SmRu3B2 (P6/mmm): calculated and measured properties

Lattice constant a. Calculations give 5.517 Å with PBEsol. Experiment gives 5.514 Å (hexagonal CeCo3B2 type) and 5.536 Å (diffraction).

Volume. Calculations give 13.25 Å³/atom with r2SCAN and 13.43 Å³/atom with PBE. Measurements give 13.26 Å³/atom (diffraction).

Lattice constant c. Calculations give 2.946 Å with PBEsol. Measurements give 2.997 Å (hexagonal CeCo3B2 type) and 3.01 Å (hexagonal CeCo3B2 type).